DFT results

formula & symmetry & case & functional & volume [Å³ per atom] & lab value \\
\hline
α-Ti & P6$_3$/mmc & (0001) in-plane biaxial strain of -1.6% & vdW-DF-C09 & 16.4 & unstrained Ti (P63/mmc): volume 17.64 Å³/atom (diffraction) \\
2H-CuAlO2 & P63/mmc & - & SevenNet-0 (machine-learned potential) & 10.2 & volume 9.99 Å³/atom (diffraction) \\
gamma-MoC & P-6m2 & - & PET-OMat-S (machine-learned potential) & 10.4 & - \\
rhombohedral BiScO$_3$ & R3c & P = 5 GPa & DFT (r2SCAN) & 13.1 & BiScO3 (C2) at ambient pressure: volume 13.73 Å³/atom (diffraction) \\
monoclinic CdMnO$_2$ & C2/m & +1.6% uniaxial deformation along [100] & PBE+U & 12.4 & - \\
tetragonal Pb$_3$HgSnS$_5$ & I4mm & P = 4 GPa & DFT (PBEsol) & 23.0 & - \\
hexagonal TiMoN$_2$ & P-6 & (0001) in-plane biaxial strain of +1.5% & DFT (PBEsol) & 10.5 & - \\
orthorhombic PdHg$_2$Zn & Pmm2 & (001) in-plane biaxial strain of -1.5% & PET-OMat-S (machine-learned potential) & 18.8 & - \\
trigonal WSiC$_2$ & P3m1 & -0.5% uniaxial deformation along [11-20] & PET-OMat-S (machine-learned potential) & 11.6 & - \\
monoclinic V$_2$TaNbO$_8$ & C2/m & - & PET-OMat-S (machine-learned potential) & 11.6 & - \\
AgIn & C2/m & - & DFT-LDA & 19.5 & - \\
monoclinic KFeCr$_2$O$_8$ & C2/m & (001) in-plane biaxial strain of -2% & SevenNet-l3i5 (machine-learned potential) & 15.9 & - \\